Simulation summary

According to DFT-r2SCAN, BaAl$_4$ [I4/mmm] has a volume of 23.6 Å³ per atom.
According to DFT-HSE06, Mg$_2$AlSbN$_4$ [Pmn2$_1$] (-1.5% uniaxial strain along [001]) has an electron band mass of 0.26 m_e.
According to DFT-HSE06, Hf4Si2CN [P-3m1] has an elastic tensor component C$_{33}$ of 334.2 GPa, an elastic tensor component C$_{44}$ of 149.0 GPa, a Poisson's ratio from the Hill-averaged bulk and shear moduli of 0.241, an isotropic aggregate V$_P$ of 5.522 km s⁻¹, a transverse sound velocity v$_t$ of the polycrystalline aggregate of 3.225 km s⁻¹ and a θ$_D$ from the mean sound velocity of 430.9 K.
At the PET-OMat-S (machine-learned potential) level, Pt$_5$Ni$_4$Co [P4/mmm] shows an elastic tensor component C$_{44}$ of 110.7 GPa, a Poisson's ratio from the Hill-averaged bulk and shear moduli of 0.311, an isotropic aggregate V$_P$ of 4.487 km s⁻¹, a transverse sound velocity v$_t$ of the polycrystalline aggregate of 2.350 km s⁻¹ and a θ$_D$ from the mean sound velocity of 329.9 K.
At the DFT-PBEsol level, Mn5Ga2C3 [R-3m] shows a crystal density of 7.356 g/cm³, a mean nearest-neighbour (NN) spacing of 2.068 angstrom, a cell parameter a of 2.848 angstrom, a lattice constant c of 43.42 angstrom and a Mn-site bond distance averaged over the first neighbor shell of 1.965 angstrom.
At the PBEsol+SOC level, HfGaIr$_2$ [Fm$\bar{3}$m] (on the lattice of HfMnIr2) shows an electronic density of states near the Fermi level (within about 0.2 eV) of 0.911 states/eV per atom.
At the SevenNet-0+D3(BJ) (machine-learned potential) level, thiourea [P4/nmm] shows a volume of 10.3 Å³ per atom.
According to DFT-PBEsol, Cr$_5$Au$_3$ [P4/mmm] (remark: doubtful) has a net spin moment of 0.48 Bohr magnetons per atom.
At the DFT-PBEsol level, FeCl2F6 [R-3] (at 3 GPa) shows a net spin moment of 0.22 Bohr magnetons per atom.
At the MACE-MPA-0 (machine-learned potential) level, ZrTi$_5$Ga$_2$O$_2$ [Amm2] (remark: without LO-TO splitting) shows a highest-frequency Γ mode without LO–TO splitting of 421 1/cm.
According to DFT-PBEsol, NbPd$_3$Pt$_5$ [Imm2] has a volume of 14.9 Å³ per atom.
At the PET-OMat-S (machine-learned potential) level, Pt$_5$NiAl$_6$ [Cmmm] shows a volume of 14.4 Å³ per atom.
According to HSE06+D3(BJ), HfZrTaSe$_6$ [R3] has an electronic density of states near the Fermi level (within about 0.2 eV) of 0.316 states/eV per atom.
At the SevenNet-l3i5 (machine-learned potential) level, Ir8Ni [I4/mmm] (+2% biaxial strain in the (110) plane) shows a volume of 14.4 Å³ per atom.
According to DFT (LDA), PbBiSbB2O7 [R3] has a harmonic mean of the directional hole effective masses of 0.682 m_e.
At the SevenNet-l3i5 (machine-learned potential) level, Cu$_2$RhAl$_3$ [P4/mmm] shows a volume of 13.5 Å³ per atom.
At the mBJ level, magnesium nitride [P$\bar{3}$m1] (+3% biaxial strain in the (11-20) plane, other dimensions held) shows a harmonic mean of the directional hole effective masses of 0.578 m_e.
According to DFT-HSE06, Li4HF3 [Pm-3m] (+1.5% uniaxial strain along [111], other dimensions held) has a mean nearest-neighbour (NN) spacing of 2.016 angstrom, a min. Li–1NN distance of 2.016 angstrom and a first-shell Li bond distance (max.) of 2.016 angstrom.
According to DFT-PBEsol, Ruddlesden-Popper Ba$_2$ZrO$_4$ [I4/mmm] has a volume of 16.6 Å³ per atom. Measurements on Ba2ZrO4 (I4/mmm) find a volume of 17.16 Å³/atom (diffraction).
According to SCAN+rVV10, Ca$_8$Ni$_3$Pb [Pm] has a theoretical bandgap energy of 0.00 eV.
According to DFT-PBEsol, kesterite-type CZTSe has a volume of 22.7 Å³ per atom. When Cu2ZnSnSe4 (I-42m) is measured, the volume is 22.93 Å³/atom (diffraction).
At the PET-MAD-S 1.6 (machine-learned potential) level, CaMoO$_3$ [I4/mcm] shows a volume of 11.8 Å³ per atom. As measured, CaMoO3 (Pnma) has a volume of 11.84 Å³/atom (diffraction).
At the GFN1-xTB (tight binding) level, Si5Ge4Sn [Imm2] (+2.4% uniaxial strain along [001], other dimensions held) shows a ΔE vs. the undeformed cell of 4.606 meV per atom and a stress along the uniaxial loading direction (positive for tension) of 2.559 GPa.
According to HSE06+D3, C$_2$HgN$_2$ [I$\bar{4}$2d] has a volume of 20.9 Å³ per atom. Experiment gives it a volume of 20.90 Å³/atom (diffraction).
According to SevenNet-l3i5+D3(BJ) (machine-learned potential), SeO2 [P21] (remark: doubtful: it relaxed to a cell whose proportions differ from the given one's by over 8%) has a volume of 15.3 Å³ per atom. Experiment gives SeO2 (P42/mbc) a volume of 14.65 Å³/atom (173 K, diffraction).
At the SCAN level, Nb$_4$Mo$_2$C$_3$ [P3m1] shows an electronic density of states near the Fermi level (within about 0.2 eV) of 0.414 states/eV per atom.
According to HSE06+D3, silicon tetrafluoride [I$\bar{4}$3m] (remark: doubtful: two programs disagree under rVV10) has a cell parameter a of 5.424 angstrom. In experiments on it, a = 5.41 Å (128 K).
According to DFT-HSE06, In$_3$AlP$_2$Sb$_2$ [Cmm2] has a theoretical bandgap energy of 0.76 eV.
At the B3LYP level, Cd6Zn4Se2TeS7 [Pm] shows a theoretical bandgap energy of 1.40 eV.
According to DFT-HSE06, Sr$_2$BiPO$_6$ [Cmc2$_1$] (on the lattice of Ca2BiPO6) has a mean nearest-neighbour (NN) spacing of 1.882 angstrom and a Sr-site bond length averaged over the 7 nearest neighbours of 2.506 angstrom.
According to MS-B86bl, Nb3CrC2N2 [P3m1] (on the lattice of Nb3MoC2N2) has a R(589 nm) of 44.95 %, a n(589 nm) of 3.684, an absorption index k at 589 nm of 2.197, a n(193 nm) of 1.895 and an absorption index k at 193 nm of 2.327.
At the LAK level, ZrScB$_4$ [P6/mmm] shows an electronic density of states near the Fermi level (within about 0.2 eV) of 0.223 states/eV per atom.